Calculated properties

PBEsol run on HfZr2S6 (P-3m1), Bi substituting for Hf, 1 in 4 finished: computed largest eigenvalue gap in the neighborhood of the Fermi level = 0.749 eV, computed HOMO-LUMO energy gap ΔEHL = 0.000 eV
PBE run on Ge2SbAuTe5 (P3m1), (11-20) surface, 4.2 Å film finished: average distance from each atom to its closest neighbor = 2.722 Å, z_max − z_min of the slab's atomic positions = 2.308 Å, minimum distance between any two atoms = 2.674 Å
rev-vdW-DF2 run on GeBi₄Te₇ (P3̄m1, trigonal) finished: a = 4.391 Å, unit-cell parameter c = 23.86 Å; vs lab value: a = 4.36 Å (GeSb4Te7 type, trigonal)
r²SCAN run on InGaZnO4 (R3m), (11-20) surface, 6.6 Å film finished: γ_surf = 1.2 J m⁻²
PBE run on InCu₃O₂ (R3̄m, rhombohedral) finished: bulk modulus K = 47 GPa
WC run on β-Ga₂O₃, (100) facet, film thickness 11.9 Å (remark: doubtful: it includes the strain energy of another functional's geometry) finished: γ_surf = 0.7 J m⁻²
HSE06 run on PtPdSe4 (P21/c), (010) surface, 11.8 Å film finished: electron affinity χ = 4.3 eV
LDA run on pyrochroite H₂MnO₂, two-dimensional (2D) nanosheet, thickness of 3 layers (remark: not the ground state) finished: maximum local spin moment = 4.368 μ_B
rigid-ion Morse (force field) run on Sr₂ZrSnO₆ (I4/m, tetragonal), (100) facet, film thickness 11.6 Å finished: γ_surf = 1.8 J m⁻²
rev-vdW-DF2 run on TaSnS4 (P2/m), sheet, 1 layer finished: cleaving energy = 0.4 J m⁻²
SevenNet-0 (machine-learned potential) run on FeB-type HfSi, (100) facet, film thickness 6.8 Å finished: γ_surf = 2.3 J m⁻²
optB88-vdW run on WC, (112̄0)-cut slab, ca. 9 Å thick, outermost carbon exchanged for phosphorus finished: electronic density of states near the Fermi level (within about 0.2 eV) = 0.538 states/eV per atom
PBEsol run on ScAgGe (P6̄2m, hexagonal) finished: electronic density of states near the Fermi level (within about 0.2 eV) = 0.193 states/eV per atom
vdW-DF-cx run on cristobalite-type BPO₄ (I4̄, tetragonal), Si_B, sublattice concentration 1/5 (remark: doubtful: it includes the strain energy of another functional's geometry) finished: substitutional energy = 3.7 eV
PBEsol run on cubic GeTe (Fm3̄m, cubic), (100) facet, film thickness 6.0 Å finished: ionization potential (IP) = 4.1 eV
r²SCAN run on GeSi₉ (R3m, rhombohedral), Arᵢ⁰, simulation box of 40 atoms (remark: doubtful: the cell, or its vacuum, may be too small for this result) finished: largest host-atom relaxation distance = 1.447 Å
PBE0@PBE run on InAlS₃ (R3c, rhombohedral), (112̄0) facet, film thickness 6.3 Å finished: ionization potential (IP) = 7.2 eV
LDA run on InGaBAl₃N₆ (Cm, monoclinic) (remark: doubtful: the cells may differ in a second way, such as a distortion that only some of them made, so their differences needn't come from the stated change) finished: average electron effective mass = 0.31 mₑ
revPBE run on Ta3Se4S2, sheet finished: work function Φ = 4.7 eV
PBEsol run on EuMg₂Bi₂ (P3̄m1, trigonal) finished: a = 4.766 Å, unit-cell parameter c = 7.643 Å, volumetric mass density = 6.832 g/cm3, average distance from each atom to its closest neighbor = 2.997 Å, minimum distance between any two atoms = 2.918 Å; vs lab value: a = 4.772, c = 7.848 Å (trigonal CaAl2Si2-type, 300 K, powder XRD)
MS2 run on K₄TaNb₃S₁₂ (R3m, rhombohedral) finished: formation energy per atom = -1.0 eV/atom
PBEsol run on Ga2AlP2As (P3m1) finished: C13 = 39.35 GPa, C33 = 162.8 GPa, C44 = 41.59 GPa
PBE+D3(BJ) run on TiSnSe₄ (C2/m, monoclinic), two-dimensional (2D) nanosheet, 1 layer thick finished: electronic density of states near the Fermi level (within about 0.2 eV) = 0.213 states/eV per atom
r²SCAN+rVV10 run on WSeTe (P63mc), sheet, 1 layer (remark: doubtful) finished: electron affinity χ = 3.4 eV